Simulation summary

Ti₅Ta₄N₇ [R-3m] by r²SCAN => average volume per atom 10.9 A^3/atom
BiScO₃ [P2₁/c], no spin by r²SCAN+U+rVV10 => average volume per atom 13.5 A^3/atom; vs experiment: BiScO3 (C2): volume = 13.73 Å³/atom (diffraction)
SrLuYO4 [P-6] by r²SCAN => average volume per atom 14.4 A^3/atom
HfFeSi₃ [Cmmm] by r²SCAN => average volume per atom 14.0 A^3/atom
NiMo₆S₈ [P-1] by r²SCAN => average volume per atom 17.9 A^3/atom
AlTaWO7 [P1] by r²SCAN+rVV10 => average volume per atom 10.7 A^3/atom
SrO [P6222] by r²SCAN => average volume per atom 18.8 A^3/atom; vs experiment: SrO (Fm-3m): volume = 17.01 Å³/atom (diffraction)
Mo₄Si [P-4m2] by r²SCAN => average volume per atom 14.8 A^3/atom
Sr₄O₃ [P-3m1] by r²SCAN => average volume per atom 21.2 A^3/atom
Cu5Si2 [P21/m] by r²SCAN => average volume per atom 11.7 A^3/atom
Ti₂MoN₄ [Cmmm] by r²SCAN => average volume per atom 10.6 A^3/atom
Na2Ba5Sr10Si32 [P1] by r²SCAN => average volume per atom 26.8 A^3/atom
SrMn₂Co₂Al₂Ge₂ [P4mm] by revTPSS => average volume per atom 14.9 A^3/atom
Be₂₆Si₃P₁₆ [C222] by r²SCAN => average volume per atom 13.4 A^3/atom
orthorhombic CuGeO₃ by r²SCAN => average volume per atom 12.2 A^3/atom; vs experiment: volume = 11.95 Å³/atom (diffraction)
RuAu₃P₃ [P-1] by r²SCAN+rVV10 => average volume per atom 16.4 A^3/atom